fluorite SrF2 (Fm-3m): calculated and measured properties

Formation energy
- calculated, DFT (LDA): -4.182 eV/atom
- calculated, PET-MAD-S 1.6 (machine-learned potential): -4.277 eV/atom
- calculated, DFT-PBE: -4.145 eV/atom
- lab: -289 kcal/mol, or -4.18 eV/atom (formation enthalpy, 298 K)
- lab: -1216.3 kJ/mol, or -4.202 eV/atom (formation enthalpy, 298 K)

Lattice constant a
- calculated, DFT (LDA): 5.67 Å
- lab: 5.8 Å (300 K)
- lab: 5.78 Å
- lab: 5.8 Å (cubic, 300 K)
- lab: 5.79 Å (CaF2 type)

Volume
- calculated, DFT (LDA): 15.19 Å³/atom
- calculated, DFT-PBE: 16.79 Å³/atom
- calculated, PET-MAD-S 1.6 (machine-learned potential): 16.22 Å³/atom
- lab: 16.26 Å³/atom (diffraction)
- lab: 15.54 Å³/atom (diffraction)